First-principles data

| Compound | Space group | Case | expt. | Functional | Result |
|---|---|---|---|---|---|
| rock-salt FNa | No. 225 | - | density = 2.726 g/cm³, a = 4.634 Å (powder, X-ray diffraction) | r2SCAN | ρ 2.899 g/cm^3; mean nearest-neighbor separation 2.291 Å; a 4.582 Å; average F-site bond length (6 nearest neighbors) 2.291 Å |
| cubic Br3CsPb | - | - | a = 5.874 Å (perovskite, high-temperature form); Br3CsPb (orthorhombic, Pnma): density = 4.87 g/cm³ (300 K) | r2SCAN | ρ 4.583 g/cm^3; mean nearest-neighbor separation 3.218 Å; a 5.944 Å; average Br-site bond length (2 nearest neighbors) 2.972 Å |
| PdPt3Si4 | No. 6 | - | - | PBE | ρ 10.91 g/cm^3; mean nearest-neighbor separation 2.441 Å; a 5.634 Å; cell length b 3.601 Å; lattice constant c 6.030 Å; lattice angle β of the conventional cell 90.12 ° |
| Ag | Im-3m | - | Ag (phase not stated): density = 10.5 g/cm³ (293 K, cubic) | PBEsol | ρ 10.67 g/cm^3; mean nearest-neighbor separation 2.794 Å; a 3.226 Å; shortest distance between silver and a neighbouring atom 2.794 Å |
| Cs2I6Sn double perovskite | - | -1% (001) biaxial strain | - | PBEsol | ρ 4.968 g/cm^3; mean nearest-neighbor separation 3.132 Å; distance from cesium to the closest atom in its first coordination shell 4.045 Å; longest Cs–X distance (X = first-shell neighbor) 4.092 Å; (001) out-of-plane strain 1.296 % |
| PdGa2 | I4/mcm | - | - | PBE | ρ 8.052 g/cm^3; mean nearest-neighbor separation 2.672 Å; a 6.061 Å; average Pd-site bond length (10 nearest neighbors) 2.690 Å |
| O4SbSc | No. 141 | - | - | PBEsol | ρ 4.921 g/cm^3; mean nearest-neighbor separation 1.926 Å; a 6.844 Å; lattice constant c 6.647 Å; average Sb-site bond length (4 nearest neighbors) 1.888 Å |
| HfSi3C3Sn | P3m1 | - | - | rev-vdW-DF2 | ρ 6.260 g/cm^3; mean nearest-neighbor separation 2.049 Å; a 3.120 Å; lattice constant c 13.14 Å; average first-shell bond length around the Hf site 2.815 Å |
| Br2ClCuNa2 | No. 156 | - | - | PBE | ρ 3.604 g/cm^3; mean nearest-neighbor separation 2.780 Å; a 4.060 Å; lattice constant c 9.837 Å; average Na-site bond length (6 nearest neighbors) 2.942 Å |
| MoReTe4 | P-6m2 | - | - | rev-vdW-DF2 | ρ 8.586 g/cm^3; mean nearest-neighbor separation 2.718 Å; a 3.593 Å; lattice constant c 13.71 Å; average Te-site bond length (3 nearest neighbors) 2.718 Å |
| BiGaO3 | No. 161 | - | - | PBEsol | ρ 9.003 g/cm^3; mean nearest-neighbor separation 2.014 Å; a 5.525 Å; lattice constant c 13.68 Å; average Ga-site bond length (6 nearest neighbors) 2.008 Å |
| Ge2Lu2O5 | No. 164 | - | - | rev-vdW-DF2 | ρ 7.428 g/cm^3; mean nearest-neighbor separation 2.271 Å; a 3.404 Å; lattice constant c 12.82 Å; average Lu-site bond length (3 nearest neighbors) 2.110 Å |
| As2F4GeMo | No. 38 | - | - | PBE+D3(BJ) | ρ 4.028 g/cm^3; mean nearest-neighbor separation 1.948 Å; a 5.884 Å; average As-site bond length (2 nearest neighbors) 2.402 Å |
| Ag3Ni3Sn2 | No. 6 | - | - | PBEsol | ρ 9.098 g/cm^3; mean nearest-neighbor separation 2.500 Å; a 6.617 Å; cell length b 3.059 Å; lattice constant c 6.661 Å; lattice angle β of the conventional cell 93.71 ° |
| CuHf2LaO6 | No. 123 | - | - | PBE | ρ 7.887 g/cm^3; mean nearest-neighbor separation 2.210 Å; a 4.063 Å; lattice constant c 8.358 Å; average Hf-site bond length (6 nearest neighbors) 2.068 Å |
| S2TlY | No. 166 | - | a = 4.04, c = 22.47 Å (alpha-NaFeO2 type) | r2SCAN | ρ 5.660 g/cm^3; mean nearest-neighbor separation 2.877 Å; a 4.018 Å; lattice constant c 22.50 Å; average Y-site bond length (6 nearest neighbors) 2.756 Å |
| cubic perovskite O3RuSr | - | - | O3RuSr (orthorhombic perovskite, Pnma): density = 6518 kg/m³ | PBEsol | ρ 6.564 g/cm^3; mean nearest-neighbor separation 2.118 Å; a 3.912 Å; shortest distance between ruthenium and a neighbouring atom 1.956 Å |
| AlAs6B5 | No. 38 | - | - | PBE+D3(BJ) | ρ 3.957 g/cm^3; mean nearest-neighbor separation 1.983 Å; a 7.014 Å; cell length b 3.457 Å; lattice constant c 18.36 Å; average first-shell bond length around the As site 1.980 Å |
| Cu2O4PbTi | No. 119 | - | - | PBE | ρ 6.993 g/cm^3; mean nearest-neighbor separation 2.103 Å; a 4.143 Å; lattice constant c 12.35 Å; average Cu-site bond length (4 nearest neighbors) 2.213 Å |
| Au2AgInSn | P-6m2 | - | - | PBEsol | ρ 11.22 g/cm^3; mean nearest-neighbor separation 2.787 Å; a 4.280 Å; lattice constant c 13.72 Å; average Ag-site bond length (7 nearest neighbors) 2.836 Å |
| NiZn | No. 166 | - | - | PBEsol | ρ 8.848 g/cm^3; mean nearest-neighbor separation 2.495 Å; a 2.596 Å; lattice constant c 11.97 Å; shortest distance between nickel and a neighbouring atom 2.495 Å |
| BrCl3Cu4 | No. 123 | - | - | PBEsol | ρ 5.758 g/cm^3; mean nearest-neighbor separation 2.728 Å; a 3.171 Å; lattice constant c 12.63 Å; average first-shell bond length around the Cu site 2.866 Å |
| hexagonal LaBr3 | P63/m | - | density = 5.07 g/cm³ (given as specific gravity), a = 7.965, c = 4.512 Å | PBE | ρ 4.858 g/cm^3; mean nearest-neighbor separation 3.106 Å; a 8.148 Å; lattice constant c 4.502 Å; average Br-site bond length (11 nearest neighbors) 3.516 Å |
| CaMoO6Pb2 | No. 225 | - | - | PBEsol | ρ 7.654 g/cm^3; mean nearest-neighbor separation 2.140 Å; a 8.247 Å; average Pb-site bond length (12 nearest neighbors) 2.920 Å |